Compound, Space group, Case, experiment, Functional, Remark, Result
Ag3AsS4, Pmn21, neutral Ag vacancy, -, r²SCAN, -, change of the net moment by a vacancy 0.00 μB
Ca4NF5, Immm, -, -, HSE06, -, formation energy -3.2 eV/atom
Sb3AsS6, Pmc2_1, -, -, vdW-DF-cx, -, formation energy -0.3 eV/atom
Mg24ZnNi7O32, Pm-3m, -, -, r2SCAN+U, -, formation energy -2.6 eV/atom
Cu2SnTeSe2, Imm2, -, -, r²SCAN, -, shear modulus 25 GPa; Young's modulus 65 GPa
Ag2In2SiS6, Cc, (110) face, -, r²SCAN, may be polar, surface energy 0.4 J/m2
Ir7Al, Fm-3m, (111) surface, -, r²SCAN, -, surface energy 2.3 J/m2
Sc2NiGe, P21/m, -, -, r2SCAN+rVV10, -, formation energy -0.7 eV/atom
BaCu2SnSe4, Ama2, -, band gap 1.72 eV (powder), HSE06, -, theoretical least direct gap 1.54 eV
TaIr3Al2, P4/mmm, (001) face, -, "RPA, on RPBE's structures", -, adsorption energy of CO in the RPA -1.28 eV
NdZnIn, P63/mmc, -, -, r²SCAN, -, density 7.35 g/cm³; energy above competing phases -18 meV/atom; states at Fermi level 0.49 per eV per atom
LaGaTe2, P2_1/m, -, -, G0W0 from r2SCAN (with r2SCAN's spin-orbit coupling added), -, theoretical least direct gap by G0W0 with spin-orbit coupling 1.72 eV; theoretical excess of the least direct gap over the band gap by G0W0 with spin-orbit coupling 0.07 eV
Be3As2, Ia-3, spin polarisation off, -, r²SCAN, -, theoretical least direct gap 1.08 eV
InAsS4, I-4, -, -, "an optimally tuned hybrid (PBE-based, with a spin-orbit correction)", -, "theoretical excess of the least direct gap over the band gap, by the optimally tuned hybrid 0.35 eV"
Sc4RhCu3, Im-3m, -, -, r²SCAN, -, bulk modulus 108 GPa
ThRu2B2, Fddd, (111) surface, -, PBEsol, -, surface energy 2.1 J/m2
CaTi2O4-type MgCr2O4, -, Va_O× center, -, r2SCAN+U, -, change of the net moment by a vacancy 0.00 μB
Er2TeS2, Immm, start: r²SCAN, -, GW (G0W0 from r2SCAN), 4f levels left out, theoretical band gap 3.1 eV
LuScTa2O8, P2, -, -, r²SCAN, -, density 8.16 g/cm³; energy above competing phases 9 meV/atom; cohesive energy 7.41 eV/atom
NbS3, P2_1/m, -, -, r2SCAN+D4, -, exfoliation energy 17.4 meV/Å²; exfoliation energy without the dispersion term 4.29 meV/Å²
Y2Pd4Ga3, Cmce, -, -, r²SCAN, -, net magnetic moment 0.0 μB/atom
AlB2-type TiB2, P6/mmm, (10-11) surface, -, the study of adsorption in HSE06 (starting from r2SCAN's structures), -, adsorption energy of CO by HSE06 -1.389 eV
Ti3Zn2N, P4_132, -, -, r²SCAN, -, density 6.02 g/cm³; energy above competing phases 47 meV/atom; cohesive energy 4.46 eV/atom; states at Fermi level 0.74 per eV per atom
Gd2Hg, P6_3/mmc, -, -, r2SCAN+rVV10, -, net magnetic moment 0.0 μB/atom
Li3Pt, Fm-3m, Va_Pt× center, -, r²SCAN, -, change of the net moment by a vacancy 0.00 μB
TlZnScS3, Cmcm, -, -, r2SCAN+rVV10, -, shear modulus 24 GPa; Young's modulus 61 GPa
Y6Te5S, C2/m, -, -, r²SCAN, -, shear modulus 33 GPa; Young's modulus 85 GPa
AuIn3O6, C2/m, -, -, HSE06, -, theoretical band gap 1.4 eV
BaTb2NiO5, Immm, -, -, r2SCAN+U, 4f moments left out, largest atomic moment 1.61 μB; magnetisation 0.00 T; lead of parallel spins over the best other order -57 meV per magnetic atom
CaSc2S4, Pnma, -, -, r2SCAN+rVV10, -, elongation of the equilibrium shape 1.014; flatness of the equilibrium shape 1.14; share of the equilibrium shape on its main form of face 37 %; mean surface energy of the equilibrium shape 0.88 J/m²; formation energy of a 5 nm particle -2.158 eV per atom; sphericity of the equilibrium shape 0.93
Zr5Sb3, P63/mcm, (10-10) surface, -, RPBE, -, adsorption energy of CO by RPBE -2.02 eV
Ti5TaC3, C2/m, (100) face, -, r²SCAN, "on the Ti4Ta2C3 side of (100), next to Ta", barrier to splitting adsorbed H2 in r2SCAN 0.01 eV; transition-state energy for splitting H2 in r2SCAN -0.28 eV